Computed values

Crystal, Space group, Case, Theory, Remark, Result, experiment
Sc4CdMgO8, "F-43m, no. 216", on the lattice of MgCdIn4O8, PBEsol, without LO-TO splitting, highest phonon wavenumber at q = 0 (without LO–TO splitting) 579 cm⁻¹, -
A7 Sb, -, +0.75% biaxial strain in the (0001) plane, PBEsol, -, volume per atom 30.0 Å³ per atom, "unstrained Sb (R-3m): volume 29.99 Å³/atom (78 K, diffraction)"
Hg6S5Te, "P3m1, no. 156", -, Stillinger-Weber (force field), -, volume per atom 26.3 Å³ per atom, -
tetragonal perovskite TiPbO3, -, +0.8% biaxial strain in the (110) plane, PBE0, -, theoretical Eg 3.67 eV, -
Na5NiSO2, P4/mmm, -, PBEsol, -, magnetization M 0.11 μ_B/atom, -
CrNaTeS4, "P2/m, no. 10", -4.5% uniaxial strain along [010], SevenNet-0 (machine-learned potential), -, volume per atom 23.2 Å³ per atom, -
Mn2AsCl, "P4mm, no. 99", +1.2% biaxial strain in the (001) plane, LDA, -, magnetization M 0.00 μ_B/atom, -
Sn2CuAu, "P-3m1, no. 164", +3% biaxial strain in the (10-10) plane, revPBE+SOC, -, DOS within ~0.2 eV of EF 0.334 states/eV per atom; avg. Fermi velocity vF 10.55 10⁵ m/s, -
Cd2MgTe3, "P3m1, no. 156", "+2% biaxial strain in the (0001) plane, other dimensions held", PBE, -, theoretical Eg^dir 1.001 eV, -
TiNbCo4, F-43m, +1.5% biaxial strain in the (110) plane, PBEsol, -, density 8.575 g/cm^3; mean nearest-neighbor separation 2.450 Å; shortest Co–neighbor distance in the first coordination shell 2.293 Å; longest Co–X distance (X = first-shell neighbor) 2.380 Å; strain along the (110) plane normal -1.062 %, -
ilmenite-type SnMnO3, "R-3, no. 148", -1.5% biaxial strain in the (0001) plane, rigid-ion Morse (force field), -, volume per atom 11.9 Å³ per atom, unstrained SnMnO3 (R-3): volume 12.02 Å³/atom (diffraction)
VTaCN, "P3m1, no. 156", -, PET-OMat-S (machine-learned potential), -, bulk modulus B 314 GPa, -
MgInAlO4, R3m, at 6 GPa, r2SCAN+D3(BJ), -, volume per atom 10.7 Å³ per atom, -
NiCoCu, "I4mm, no. 107", -, PET-OMat-S (machine-learned potential), -, ΔEf 0.06 eV/atom, -
Hf4Al3C6, P63/mmc, -, MACE-MPA-0 (machine-learned potential), -, ΔEf -0.71 eV/atom, -
MoZrN2, "P-3m1, no. 164", -, PBE, -, ΔEf -0.83 eV/atom, -
Sc2GeSiO7, "Cm, no. 8", -0.8% biaxial strain in the (001) plane, PBEsol, -, longest Si–X distance (X = first-shell neighbor) 1.661 Å; strain along the (001) plane normal 0.822 %, -
alpha-Sn, -, -1.6% uniaxial strain along [001], GFN1-xTB (tight binding), -, min. optical phonon freq. at Γ (imag. as negative) 213.0 cm⁻¹, -
Sn5Si3, P1, -2.4% biaxial strain in the (001) plane, LDA, -, volume per atom 24.2 Å³ per atom, -
AlSi2O6, C222, -3% biaxial strain in the (001) plane, MACE-MPA-0 (machine-learned potential), -, volume per atom 15.1 Å³ per atom, -
Nb2LiKO6, "C2, no. 5", +1.6% biaxial strain in the (001) plane, HSE06@PBE, -, theoretical Eg 5.44 eV, -
TaScO4, "P-4m2, no. 115", on the lattice of VTaO4, PW91, -, hole effective mass (harmonic mean over directions) 1.092 m_e, -
Mg2Ge2N3Cl3, "R3, no. 146", -, PET-OMAD-S (machine-learned potential), -, bulk modulus B 78 GPa, -
InBi2SbSe6, -, 2D sheet, PBEsol, doubtful, ionisation energy 5.83 eV, -
Al3YLa2O9, "Cmmm, no. 65", +2.4% biaxial strain in the (001) plane, SevenNet-0 (machine-learned potential), -, volume per atom 11.1 Å³ per atom, -
Pb4S2SeTe, "Cmmm, no. 65", +1% uniaxial strain along [010], PBE, -, volume per atom 30.7 Å³ per atom, -
GeCO4, "F-43m, no. 216", -, SevenNet-l3i5+D3(BJ) (machine-learned potential), -, bulk modulus B 162 GPa, -
PbCdSSe, "R3m, no. 160", +1% biaxial strain in the (10-10) plane, HSE06@PBE, -, theoretical Eg^dir 1.441 eV, -
HfNbSe2Te2, -, sheet, rVV10, doubtful, workfunction 4.58 eV, -
ReTiSe4, "P-6m2, no. 187", on the lattice of WReSe4, PBE+D3(BJ), -, mean nearest-neighbor separation 2.522 Å; average nearest-neighbor distance at the 6-coordinate Ti site 2.521 Å, -
TiMoN2, P4/mmm, -, r2SCAN, -, volume per atom 9.8 Å³ per atom, -
AgLi6BiO6, R-3m, -, PBEsol, -, hole effective mass (harmonic mean over directions) 1.672 m_e, -